DFT results

| compound | space group | system | functional | result | measured |
|---|---|---|---|---|---|
| GeSc2SeTe3 | Imm2 | - | DFT-PBEsol | mass density 5.515 g cm⁻³; nearest-neighbor distance averaged over all atoms 2.796 Å; unit cell dimension a 5.712 Å; b lattice parameter 5.734 Å; cell parameter along the c axis 11.48 Å; average Sc-site bond length (6 nearest neighbors) 2.850 Å | - |
| Hg$_2$STe | No. 123 | - | DFT-PBE | mass density 9.084 g cm⁻³; nearest-neighbor distance averaged over all atoms 2.944 Å; unit cell dimension a 4.164 Å; cell parameter along the c axis 5.914 Å; average Hg-site bond length (6 nearest neighbors) 2.948 Å | - |
| ZrCe | No. 166 | - | DFT-PBEsol | mass density 8.043 g cm⁻³; nearest-neighbor distance averaged over all atoms 3.203 Å; unit cell dimension a 3.203 Å; average Zr-site bond length (12 nearest neighbors) 3.233 Å | - |
| PtNaRbI$_6$ | No. 216 | - | DFT-PBEsol | mass density 5.267 g cm⁻³; nearest-neighbor distance averaged over all atoms 2.939 Å; unit cell dimension a 11.03 Å; average Na-site bond length (12 nearest neighbors) 3.902 Å | - |
| MoNbTe$_4$ | No. 187 | - | rev-vdW-DF2 | mass density 7.480 g cm⁻³; nearest-neighbor distance averaged over all atoms 2.768 Å; unit cell dimension a 3.604 Å; cell parameter along the c axis 13.80 Å; average Mo-site bond length (6 nearest neighbors) 2.743 Å | - |
| Al$_2$Y$_3$InN$_6$ | No. 156 | - | DFT-PBE | mass density 4.665 g cm⁻³; nearest-neighbor distance averaged over all atoms 2.065 Å; unit cell dimension a 3.582 Å; cell parameter along the c axis 16.64 Å; average Y-site bond length (4 nearest neighbors) 2.221 Å | - |
| Ti$_2$Sc$_3$N$_3$O$_4$ | No. 119 | - | DFT-PBEsol | mass density 4.170 g cm⁻³; nearest-neighbor distance averaged over all atoms 1.974 Å; unit cell dimension a 3.774 Å; cell parameter along the c axis 18.82 Å; mean distance between the Sc site and its first-shell neighbors 2.589 Å | - |
| rocksalt lead(II) telluride | No. 225 | - | DFT-PBEsol | mass density 8.344 g cm⁻³; nearest-neighbor distance averaged over all atoms 3.218 Å; unit cell dimension a 6.435 Å; average Pb-site bond length (6 nearest neighbors) 3.218 Å | density = 8.16 g/cm³ (given as specific gravity), a = 6.462 Å (298 K) |
| 3R-niobium disulphide | - | - | PBE+D3(BJ) | mass density 4.703 g cm⁻³; nearest-neighbor distance averaged over all atoms 2.464 Å; unit cell dimension a 3.300 Å; cell parameter along the c axis 17.64 Å; average Nb-site bond length (6 nearest neighbors) 2.465 Å | density = 4.4 g/cm³ (rhombohedral, 298 K), a = 3.33, c = 17.891 Å (rhombohedral) |
| CoRu$_4$ | No. 164 | - | DFT-PBE | mass density 11.59 g cm⁻³; nearest-neighbor distance averaged over all atoms 2.596 Å; unit cell dimension a 2.700 Å; cell parameter along the c axis 21.03 Å; average Co-site bond length (12 nearest neighbors) 2.607 Å | - |
| monoclinic hafnia | - | - | DFT-PBE | mass density 9.863 g cm⁻³; unit cell dimension a 5.164 Å; b lattice parameter 5.208 Å; cell parameter along the c axis 5.347 Å; conventional unit cell angle β 99.65 deg; average Hf-site bond length (7 nearest neighbors) 2.162 Å | density = 10.108 g/cm³ (monoclinic, baddeleyite type, 298 K, X-ray density), a = 5.116, b = 5.172, c = 5.295 Å (on the paper's own axes) |
| HZO (HfZrO$_4$) | No. 115 | - | DFT-PBEsol | mass density 8.422 g cm⁻³; nearest-neighbor distance averaged over all atoms 2.072 Å; unit cell dimension a 3.573 Å; cell parameter along the c axis 5.153 Å; average Zr-site bond length (4 nearest neighbors) 2.073 Å | - |
| TiZrCa$_2$O$_6$ | No. 123 | - | DFT (r2SCAN) | mass density 4.097 g cm⁻³; nearest-neighbor distance averaged over all atoms 2.113 Å; unit cell dimension a 4.009 Å; cell parameter along the c axis 7.951 Å; average Ca-site bond length (12 nearest neighbors) 2.828 Å | - |
| MgGe$_2$TeO$_6$ | No. 225 | - | DFT-PBE | mass density 5.376 g cm⁻³; nearest-neighbor distance averaged over all atoms 2.100 Å; unit cell dimension a 7.861 Å; average Ge-site bond length (12 nearest neighbors) 2.780 Å | - |
| TiZrI$_8$ | No. 3 | - | PBE+D3(BJ) | mass density 5.029 g cm⁻³; nearest-neighbor distance averaged over all atoms 2.718 Å; unit cell dimension a 6.899 Å; b lattice parameter 8.242 Å; cell parameter along the c axis 7.052 Å; conventional unit cell angle β 108.1 deg | - |
| GeNbCSn | No. 25 | at a pressure of 4.5 GPa | DFT-PBEsol | mass density 6.655 g cm⁻³; nearest-neighbor distance averaged over all atoms 2.215 Å; average Nb-site bond length (2 nearest neighbors) 2.045 Å | - |